Computed values

When 15R-SiC (R3m) is calculated with BLYP, the computed band gap is 2.26 eV. As measured, it has a band gap of 3.0 eV (15R, indirect).
When rhombohedral Al4Ag (No. 166) (uniaxial [1-100] strain of -3.6%) is calculated with DFT (PBEsol), the computed band gap is 0.00 eV.
When trigonal CrW2Se4Te2 (No. 156) (at 6 GPa) is calculated with BEEF-vdW, the computed band gap is 0.67 eV.
We ran DFT (r2SCAN) on Ti6NbAl5 (Cmmm) (+2.4% biaxial strain in the (010) plane) and found that its computed band gap is 0.00 eV.
We ran hybrid DFT (HSE06) on trigonal Co7Ir5 (No. 156) (remark: not the ground state) and found that its computed band gap is 0.00 eV.
We ran HSEsol on tetragonal ordered Si0.125Ge0.875 (No. 115) and found that its computed band gap is 0.79 eV.
We ran PBEsol+U on monoclinic Sn2K2O5 (No. 12) and found that its computed band gap is 1.28 eV.
When rhombohedral MoTa2Si5C8 (No. 160) is calculated with DFT (r2SCAN), the computed band gap is 0.00 eV.
When Al5BNP3As2 (Pm) is calculated with CAM-B3LYP (remark: doubtful), the computed band gap is 3.55 eV.
We ran BEEF-vdW on tetragonal PbCoZrLi (No. 131) and found that its computed band gap is 0.00 eV.
We ran PBE0 on rhombohedral Bi2Se2Te (No. 160) (biaxially strained by +1% in the (0001) plane) and found that its computed band gap is 1.24 eV. Measurements on unstrained Bi2Se2Te (alloy, R-3m) find a band gap of 0.25 eV (ARPES at 10-80 K).
We ran hybrid DFT (HSE06) on tetragonal Ru3V5 (No. 123) ((001)-plane biaxial strain: +2.25%, cell clamped out of plane) and found that its computed band gap is 0.00 eV.